Calculated properties

[HISS] Rh5CuAl4 (P4/mmm), (110) surface, 4.2 Å film (remark: doubtful: it includes the strain energy of another functional's geometry): surface energy per unit area = 2.32 J/m2
[PBEsol] Au2PdMg4 (#166): average volume per atom = 18.4 Å³/atom
[rev-vdW-DF2] PdP2S6 (C2), sheet, 1 layer: electron affinity (EA) = 5.47 eV
[SevenNet-l3i5 (machine-learned potential)] GaNi2ZrHfSb (#43): average volume per atom = 18.5 Å³/atom
[PET-OMat-S (machine-learned potential)] PtNiGe2 (P21/m): average volume per atom = 15.3 Å³/atom
[HSE06] NaTaOCl4, neutral Na vacancy in a sheet, 28-atom cell, from the pure elements (remark: doubtful: it includes the strain energy of another functional's geometry): formation enthalpy = 5.32 eV
[PBEsol] Ga4In2Te5Se, I on the Te site (ITe) (site 3 of 5) in a sheet, on 1 of 15 sublattice sites: calculated width of the largest electronic gap close to EF = 1.281 eV, calculated gap between the highest occupied and lowest unoccupied levels = 0.000 eV
[r²SCAN+rVV10] D022 NbAl3 (I4/mmm), Fe substituting for Al (site 2 of 2), 1 in 27: energy of substitution = 1.30 eV
[HSE06] Pd3RhGe4 (#6), neutral Pd monovacancy (VPd) (site 3 of 3), periodic cell with 32 atoms: D(E) averaged from about 0.4 eV below to about 0.4 eV above EF = 0.219 states/eV per atom
[PET-OMat-S (machine-learned potential)] CoRuMnV (#216): lowest q = 0 optical phonon frequency ν_opt (minus sign if imaginary) = 200.7 cm^-1
[r2SCAN] A15 AuNb3, Zr on the Nb site (ZrNb), on 1 of 24 sublattice sites: unit-cell parameter a = 5.229 Å, average nearest-neighbor distance at the 14-coordinate dopant site = 3.069 Å, ΔV/V (per-atom volumes) = 0.735 %
[PBEsol] GdNi4In (F-43m): total magnetic moment per atom = 1.16 μ_B/atom [experimental value: saturation moment per atom 1.15 μB (powder, 2 K, SQUID magnetometry)]
[HSE06] CaTaNO2 (I4/mcm), (100) surface, 8.1 Å film: ionization potential (IP) = 5.79 eV
[r²SCAN+SOC] Sc3Sb2Te (C2/m), (100) surface, 14.5 Å film: work function = 3.57 eV
[PET-OMat-S (machine-learned potential)] Mo3Si4 (I4/mmm), neutral Si vacancy (10-fold site), 35-atom cell, Mo-rich: formation enthalpy = 1.90 eV
[vdW-DF-C09] CuAuK4AsP (#8) (remark: doubtful): hole eff. mass (directional harmonic avg.) = 2.045 m0
[BLYP] SnPb7S6Se2 (#2), neutral O interstitial defect (O_i), periodic cell with 32 atoms: calculated width of the largest electronic gap close to EF = 0.401 eV, calculated gap between the highest occupied and lowest unoccupied levels = 0.401 eV
[r²SCAN+D3(BJ)] In2ScSe4 (#166): unit-cell parameter a = 4.041 Å, lattice constant c = 40.72 Å, crystal density = 5.107 g cm⁻³, average nearest-neighbour interatomic distance = 2.644 Å, mean interlayer distance = 13.57 Å
[r2SCAN] WMoCu2O7 (#2): calculated band-gap energy = 0.50 eV
[MGGAC] Ga4BNP4 (#160), Pb on the Ga site (PbGa) (site 4 of 4), on 1 of 12 sublattice sites: net μ_spin per cell = 0.953 μ_B, maximum site-projected spin moment = 0.160 μ_B
[mBEEF] nickel metavanadate (NiV2O6) (#15), (001)-oriented surface, 5.3 Å slab: electron affinity (EA) = 6.74 eV
[optB88-vdW] nickel molybdate (NiMoO4) (#63) (remark: doubtful: it includes the strain energy of another functional's geometry): ΔEf = -1.75 eV per atom [experimental value: NiMoO4 (C2/m): formation enthalpy -251.3 kcal/mol (298 K)]
[PET-OMAD-S (machine-learned potential)] SrLa2CuAg5 (Amm2) (remark: doubtful: it relaxed to a cell whose proportions differ from the given one's by over 8%): incompressibility = 52 GPa
[MACE-MPA-0 (machine-learned potential)] Gd6FeBi2 (P-62m), Sb substituting for Bi, 1 in 6: energy of substitution = -0.55 eV
[HSE06] Ni2IrLa(11-20) surface (#160), 6.3 Å slab: work function = 3.46 eV
[LDA] Al2ZnW(100) surface (#119), 5.5 Å slab: D(E) averaged from about 0.2 eV below to about 0.2 eV above EF = 0.897 states/eV per atom
[HSE06] NiSrGe2(100) surface (#65), 10.3 Å slab (remark: doubtful: it includes the strain energy of another functional's geometry): surface energy per unit area = 0.89 J/m2
[PBEsol] ordered Cd0.25Hg0.75S0.5Te0.5 (#38): unit-cell parameter a = 4.382 Å, unit cell dimension b = 8.759 Å, lattice constant c = 12.34 Å
[SCAN+rVV10] Si8Ge5CSn2 (Pm): D(E) averaged from about 0.4 eV below to about 0.4 eV above EF = 0.111 states/eV per atom
[LDA] Ba7Sr4Ca (P-3m1), (10-10) surface, 17.5 Å film: work function = 0.85 eV
[LDA] Zr3SSe4Te (#156), As on the S site (AsS), on 1 of 4 sublattice sites (remark: doubtful: it includes the strain energy of another functional's geometry): energy of substitution = 2.16 eV
[r2SCAN] HgScRbBr6(11-20) surface (#149), 14.1 Å slab: electron affinity (EA) = 4.49 eV